Simulation summary

Cd1 In2 Se4 (I-42m, No. 121)
functional: B3LYP
calculated minimum direct band gap: 1.815 eV
measured: Cd1 In2 Se4 (β): smallest direct gap = 1.49 eV (300 K, absorption)

ordered Ge0.125Si0.875C (P3m1, No. 156), +2% uniaxial deformation along [0001], cell otherwise fixed
functional: PBE0@PBE
calculated minimum direct band gap: 4.998 eV

Hf1 O4 Sn1 (Cm, No. 8)
functional: PBE0
calculated minimum direct band gap: 5.332 eV

SnSiO4 (I41/a)
functional: PBE0@PBE
calculated minimum direct band gap: 4.236 eV

ordered K0.5Na3.5B2O5 (P1, No. 1)
functional: HSE06@PBE
calculated minimum direct band gap: 5.389 eV

HfS3 (P21/m), +3% biaxial strain in the (001) plane
functional: LDA
calculated minimum direct band gap: 1.035 eV
measured: HfS3 (monoclinic ZrSe3-type, P21/m): smallest direct gap = 2.3 eV (nanostructure, UV-vis-NIR absorption)

In3AlN4 (Pc)
functional: r2SCAN
calculated minimum direct band gap: 0.820 eV

cubic LaAlO3 (Pm-3m, No. 221), uniaxial [111] strain of +1.5%
functional: PBEsol+D3(BJ)
calculated minimum direct band gap: 3.305 eV
measured: unstrained LaAlO3 (R-3c): band gap = 5.6 eV (single crystal, optical measurement)

Nb2 O5 (P2_1/m, No. 11)
functional: PBE
calculated minimum direct band gap: 2.884 eV
measured: Nb2 O5 (orthorhombic T-phase, Pbam): band gap = 3.42 eV (powder, UV-vis spectroscopy)

Al1 In1 O3 (R3c, No. 161), biaxial ε_∥ = +1%, (10-10) plane
functional: HSE06@PBE
calculated minimum direct band gap: 3.735 eV

Al1 Ga1 In1 O6 Sc1 (Cm, No. 8)
functional: PBE0
calculated minimum direct band gap: 5.446 eV

ordered NaCl0.8Br0.2 (R-3m, No. 166), biaxial ε_∥ = -0.75%, (0001) plane
functional: PBEsol
calculated minimum direct band gap: 4.140 eV